Computed values

Compound; Space group; Case; Theory; Remark; Result; measured
Rb2PtSe2; Immm; +3.6% biaxial strain in the (100) plane; B3LYP; -; volume 33.4 Å³/atom; -
LiRuF6; P312; -; HSE06; -; calculated band gap 3.53 eV; -
Pt5S3Se5Te2; P3m1; at a pressure of 6 GPa; LDA (VWN); -; calculated band gap 0.00 eV; -
Heusler FeCo2Sn; -; -; r²SCAN; -; magnetic moment 1.50 μB/atom; FeCo2Sn (Fm-3m): saturation moment per atom = 1.295 μB (film, 5 K, magnetometry)
Hg2ZnSSe2; P3m1; -; PBEsol; -; lowest optical phonon at the zone centre (negative if imaginary) 16.86 cm⁻¹; -
Sr2HfS4; Pbam; -; r²SCAN; -; "lowest optical phonon at the zone centre (negative if imaginary) 19.33 cm⁻¹; mean electronic relative permittivity 5.388; long-wavelength refractive index (mean over directions) 2.321"; -
Sc6InGa2S3; C2/m; -; r²SCAN; -; volume 19.8 Å³/atom; -
cubic Laves phase ZrCo2; -; -; PBEsol; -; "density of states within about 0.2 eV of the Fermi level 1.233 states/eV per atom; Drude plasma energy (mean over directions) 3.880 eV; resistivity times mean free path, ρλ (mean over directions) 8.406 10⁻¹⁶ Ω m²"; -
antiperovskite Mn3ZnN; Pm-3m; -; PBEsol; without LO-TO splitting; highest zone-center phonon 654 cm-1; -
Pb2Mn2S3Te; Pm; -; MACE-MPA-0 (machine-learned potential); doubtful: it relaxed to a cell whose proportions differ from the given one's by over 8%; formation energy -0.43 eV/atom; -
Mg2CdZnO4; P4mm; -; BLYP; without LO-TO splitting; highest zone-center phonon 559 cm-1; -
ZnGe2O5; C2/c; -; r²SCAN; -; formation energy -1.74 eV/atom; -
Ba4O3; P-43m; biaxially strained by +1.2% in the (111) plane; r2SCAN+D3(BJ); -; calculated smallest direct gap 0.531 eV; -
lithium hexafluorotantalate; Fm-3m; -; r2SCAN+D3(BJ)-ATM; -; static dielectric constant 5.4; -
Cd2Pb2BiAs3; C2; -; r²SCAN; -; lowest optical phonon at the zone centre (negative if imaginary) 29.72 cm⁻¹; -
ZrAgGa2; P4/mmm; at a pressure of 1.5 GPa; PBEsol; -; "density of states within about 0.2 eV of the Fermi level 0.351 states/eV per atom; mean Fermi velocity 6.333 10⁵ m/s"; -